Simulation summary

CaNi7O12 (Im-3)
functional: r2SCAN
largest local moment: 0.86 Bohr magnetons
magnetization: 0.39 T
magnitude of the spin polarisation P at the Fermi energy: 100 %
lowest energy among non-FM spin configurations, referenced to FM: 7 meV per magnetic atom

GdMgPt (P-62m, hexagonal)
functional: r2SCAN
largest local moment: 7.17 Bohr magnetons
magnetization: 1.36 T
magnitude of the spin polarisation P at the Fermi energy: 27 %
lowest energy among non-FM spin configurations, referenced to FM: 11 meV per magnetic atom
experimental value: net moment = 2.41 μB/atom

CrNi2Se4 (Cm, monoclinic)
functional: r2SCAN
largest local moment: 2.72 Bohr magnetons
magnetization: 0.22 T
magnitude of the spin polarisation P at the Fermi energy: 37 %

AlDy2Ga2 (Immm, orthorhombic)
functional: r2SCAN
remark: 4f moments left out; the magnetic order is undecided
largest local moment: 0.09 Bohr magnetons
magnetization: 0.06 T
magnitude of the spin polarisation P at the Fermi energy: 3 %
lowest energy among non-FM spin configurations, referenced to FM: 3 meV per magnetic atom

IrLaY2 (Pnma, orthorhombic)
functional: r2SCAN
remark: the magnetic order is undecided
largest local moment: 0.04 Bohr magnetons
magnetization: 0.03 T
magnitude of the spin polarisation P at the Fermi energy: 13 %

Y3WO7 (Cmcm)
functional: r2SCAN+U
remark: the magnetic order is undecided
largest local moment: 0.45 Bohr magnetons
magnetization: 0.08 T
lowest energy among non-FM spin configurations, referenced to FM: 0.0 meV per magnetic atom

Al16O40TaTi7 (Fmm2, orthorhombic)
functional: r2SCAN
remark: the magnetic order is undecided
largest local moment: 0.24 Bohr magnetons
magnetization: 0.02 T
magnitude of the spin polarisation P at the Fermi energy: 98 %
lowest energy among non-FM spin configurations, referenced to FM: 1 meV per magnetic atom

CaO4Ru (Cmcm, orthorhombic)
functional: r2SCAN
largest local moment: 0.58 Bohr magnetons
magnetization: 0.00 T
magnitude of the spin polarisation P at the Fermi energy: 0.00 %
lowest energy among non-FM spin configurations, referenced to FM: -24 meV per magnetic atom

PdGa7Rh8F48 (P-1)
functional: r2SCAN0
remark: the magnetic order is undecided
largest local moment: 0.66 Bohr magnetons
magnetization: 0.02 T

As3Mn4Rh2 (Amm2, orthorhombic)
functional: r2SCAN
largest local moment: 4.01 Bohr magnetons
magnetization: 0.73 T
magnitude of the spin polarisation P at the Fermi energy: 24 %
lowest energy among non-FM spin configurations, referenced to FM: -88 meV per magnetic atom

CuFeSb (P4/nmm, tetragonal)
functional: r2SCAN
largest local moment: 2.81 Bohr magnetons
magnetization: 0.63 T
magnitude of the spin polarisation P at the Fermi energy: 22 %
lowest energy among non-FM spin configurations, referenced to FM: 17 meV per magnetic atom
experimental value: ordered moment = 1.5 μB (for Fe, neutron powder diffraction), saturation moment per atom = 0.5667 μB (polycrystal, 2 K, SQUID magnetometry)

GdISi (P-3m1, trigonal)
functional: r2SCAN+rVV10
largest local moment: 7.07 Bohr magnetons
magnetization: 0.00 T
magnitude of the spin polarisation P at the Fermi energy: 0.00 %
lowest energy among non-FM spin configurations, referenced to FM: -18 meV per magnetic atom

La2Mo2O7 (Pnnm, orthorhombic)
functional: r2SCAN+U
largest local moment: 0.85 Bohr magnetons
magnetization: 0.00 T
lowest energy among non-FM spin configurations, referenced to FM: -181 meV per magnetic atom

FeGaMn4 (Cm, monoclinic)
functional: r2SCAN
largest local moment: 3.56 Bohr magnetons
magnetization: 0.00 T
magnitude of the spin polarisation P at the Fermi energy: 0.00 %
lowest energy among non-FM spin configurations, referenced to FM: -84 meV per magnetic atom

LaMnSi2 (Cmcm, orthorhombic)
functional: r2SCAN
largest local moment: 3.50 Bohr magnetons
magnetization: 0.00 T
magnitude of the spin polarisation P at the Fermi energy: 0.00 %
lowest energy among non-FM spin configurations, referenced to FM: -81 meV per magnetic atom
experimental value: ordered moment = 2.07 μB (TbFeSi2 type, for Mn, neutron diffraction), net moment = 0.45 μB/atom (extrapolated to infinite field, at 4.2 K, by magnetic measurements, on a polycrystal)

Al3Co5 (Cmmm, orthorhombic)
functional: r2SCAN
largest local moment: 2.22 Bohr magnetons
magnetization: 0.76 T
magnitude of the spin polarisation P at the Fermi energy: 83 %
lowest energy among non-FM spin configurations, referenced to FM: 58 meV per magnetic atom

Cd3Re(H2PO3)8·4H2O (P1)
functional: r2SCAN
remark: the magnetic order is undecided
largest local moment: 0.55 Bohr magnetons
magnetization: 0.02 T
lowest energy among non-FM spin configurations, referenced to FM: 0.0 meV per magnetic atom

pyrochlore Cd2O7Ru2
functional: r2SCAN
largest local moment: 1.34 Bohr magnetons
magnetization: 0.00 T
lowest energy among non-FM spin configurations, referenced to FM: -129 meV per magnetic atom

Cu16O24Sr7Zn (Cm, monoclinic)
functional: r2SCANh
largest local moment: 0.63 Bohr magnetons
magnetization: 0.00 T
lowest energy among non-FM spin configurations, referenced to FM: -159 meV per magnetic atom

B16CoP16Si31 (C2, monoclinic)
functional: r2SCANh
remark: the magnetic order is undecided
largest local moment: 1.57 Bohr magnetons
magnetization: 0.01 T

FeO6Sr2Ta (P2_1/c, monoclinic)
functional: r2SCAN+U
largest local moment: 4.03 Bohr magnetons
magnetization: 0.00 T
lowest energy among non-FM spin configurations, referenced to FM: -23 meV per magnetic atom

HIn2Ir2O8 (P1, triclinic)
functional: r2SCAN
remark: the magnetic order is undecided
largest local moment: 0.52 Bohr magnetons
magnetization: 0.00 T
magnitude of the spin polarisation P at the Fermi energy: 0.00 %
lowest energy among non-FM spin configurations, referenced to FM: -2.7 meV per magnetic atom

anti-Th3P4-type Bi3Nd4
functional: r2SCAN
remark: 4f moments left out
largest local moment: 0.29 Bohr magnetons
magnetization: 0.13 T
magnitude of the spin polarisation P at the Fermi energy: 19 %
lowest energy among non-FM spin configurations, referenced to FM: 12 meV per magnetic atom

Sc6B (P-31m)
functional: r2SCAN
largest local moment: 0.20 Bohr magnetons
magnetization: 0.00 T
magnitude of the spin polarisation P at the Fermi energy: 0.00 %
lowest energy among non-FM spin configurations, referenced to FM: -14 meV per magnetic atom